{"formula": "FePS3", "sg": "C2/m, monoclinic", "xc": "B3LYP", "remark": "it relaxed far from the starting structure", "site-resolved spin magnetic moment of Fe [Bohr magnetons]": 3.53, "measured": "ordered moment 4.52 μB (monoclinic layered, single crystal, for Fe, 2 K, single-crystal neutron diffraction)"}
{"formula": "Na3MoO4Cl", "sg": "P4/nmm, tetragonal", "xc": "r2SCAN0", "calculated minimum direct band gap [eV]": 7.22}
{"formula": "Na2SrGeS4", "sg": "R3c, rhombohedral", "xc": "HSE06+D3", "calculated minimum direct band gap [eV]": 3.95, "measured": "band gap 3.8 eV (powder, optical absorption edge)"}
{"formula": "rutile FeF2", "xc": "rev-vdW-DF2", "site-resolved spin magnetic moment of Fe [Bohr magnetons]": 3.30, "measured": "ordered moment 3.93 μB (rutile, single crystal, for Fe, high-energy nonresonant magnetic x-ray diffraction)"}
{"formula": "tantalum chloride (TaCl5)", "sg": "C2/m, monoclinic", "xc": "HSE06, corrected for spin-orbit coupling", "E_form [eV atom⁻¹]": -1.47, "measured": "formation enthalpy -859 kJ/mol (monoclinic, 298 K)"}
{"formula": "ZrGeTe4", "sg": "Cmc21", "case": "on the r2SCAN+rVV10 structure", "xc": "G0W0@r2SCAN, plus r2SCAN's shift by spin-orbit coupling", "calculated minimum direct band gap [eV]": 0.79}
{"formula": "K2EuGeSe5", "sg": "P21/c", "xc": "PBE+D3", "unit-cell edge length a [angstrom]": 11.762, "b [angstrom]": 9.858, "c-axis lattice parameter [angstrom]": 8.723, "crystallographic angle β [degrees]": 89.96}
{"formula": "NaCl-type BaS", "xc": "LAK", "unit-cell edge length a [angstrom]": 6.476, "measured": "a = 6.385 Å (NaCl type)"}
{"formula": "orthorhombic SiS2", "xc": "LDA", "volume per atom [Å³/atom]": 22.8, "measured": "volume 24.96 Å³/atom (diffraction)"}
{"formula": "La3Ni intermetallic", "sg": "Pnma, orthorhombic", "xc": "PBE0", "net magnetization [Bohr magnetons per atom]": 0.00}
{"formula": "C15 NbCr2", "sg": "Fd-3m, cubic", "xc": "SCAN", "bulk modulus [GPa]": 248, "measured": "bulk modulus 229.4 GPa (experiment quoted from Chu et al. 1995)"}
{"formula": "beta-FeB", "xc": "r2SCAN", "unit-cell edge length a [angstrom]": 5.488, "b [angstrom]": 2.926, "c-axis lattice parameter [angstrom]": 4.050, "measured": "a = 5.51, b = 2.95, c = 4.06 Å (powder, room-temperature XRD, on the paper's own axes)"}
{"formula": "CsCl-type LuPd", "sg": "Pm-3m", "xc": "rVV10", "volume per atom [Å³/atom]": 20.7, "measured": "volume 20.04 Å³/atom (diffraction)"}
{"formula": "antifluorite K2Se", "case": "structure from r2SCAN with the rVV10 vdW correction", "xc": "HSE06", "calculated VBM–CBM gap [eV]": 3.05}
{"formula": "AlVTe2O8", "sg": "P21/c, monoclinic", "xc": "PBE+D3", "calculated VBM–CBM gap [eV]": 2.60, "measured": "band gap 2.9 eV (UV-vis diffuse reflectance)"}
{"formula": "rocksalt NbC", "sg": "Fm-3m, cubic", "xc": "PBE0", "Θ_D [K]": 808, "measured": "Debye temperature 740 K (NaCl type, from elastic constants)"}